DFT results

| Compound | Space group | System | Method | Remark | Result | experiment |
|---|---|---|---|---|---|---|
| Y2Ni2O7 | Fd-3m | - | PET-OMAD-S (machine-learned potential) | - | B<sub>0</sub> 201 GPa | - |
| CoCu<sub>3</sub>Al<sub>6</sub> | P3m1 | - | HSEsol | - | calculated energy gap 0.00 eV | - |
| LaVS<sub>4</sub> | I4<sub>1</sub>/a | - | AM05 | - | calculated minimum direct band gap 0.676 eV | - |
| NbRh<sub>4</sub>Al<sub>5</sub> | P4/mmm | - | PET-OMAD-S (machine-learned potential) | - | B<sub>0</sub> 178 GPa | - |
| HfTiP | P-62m | - | DFT (PBEsol) | doubtful: two programs disagree under PBEsol | imaginary refractive index (589 nm) 3.570 | - |
| Cs2PdF3I | Amm2 | - | DFT (PBEsol) | - | volume per atom 25.9 Å³ per atom | - |
| Y<sub>6</sub>Ag<sub>4</sub>AlGa | C2/m | +1.6% biaxial strain in the (010) plane | hybrid DFT (HSE06) | - | density of electronic states g(E) within roughly 0.4 eV on either side of the Fermi level 0.603 states/eV per atom; E<sub>strained</sub> − E<sub>unstrained</sub> 4.248 meV per atom; half-trace of the in-plane stress tensor (compression negative) 1.693 GPa | - |
| B<sub>2</sub>S<sub>2</sub>O<sub>9</sub> | C2 | at 3 GPa | MS1 | - | electron effective mass m* 0.62 m_e | - |
| ordered In<sub>0.25</sub>Al<sub>0.75</sub>P | Amm2 | +2% biaxial strain in the (100) plane, other dimensions held | OFR2 | - | E<sub>strained</sub> − E<sub>unstrained</sub> 9.791 meV per atom; half-trace of the in-plane stress tensor (compression negative) 3.623 GPa | - |
| Cr<sub>4</sub>GeC<sub>2</sub>As | P-6m2 | - | MACE-MPA-0 (machine-learned potential) | without LO-TO splitting | ω<sub>max</sub>(Γ) 459 cm⁻¹ | - |
| Ag<sub>2</sub>HgSiSe<sub>3</sub>Te | Cm | +1.5% biaxial strain in the (010) plane | DFT (PBEsol) | - | density of electronic states g(E) within roughly 0.2 eV on either side of the Fermi level 0.065 states/eV per atom; E<sub>strained</sub> − E<sub>unstrained</sub> 2.715 meV per atom; half-trace of the in-plane stress tensor (compression negative) 1.122 GPa | - |
| anatase TiO2 | I41/amd | +2.25% shear strain between [001] and [100] | DD-RSH-CAM | - | calculated minimum direct band gap 4.952 eV | unstrained TiO2 (anatase, I41/amd): smallest direct gap = 3.98 eV (experiment quoted from earlier work) |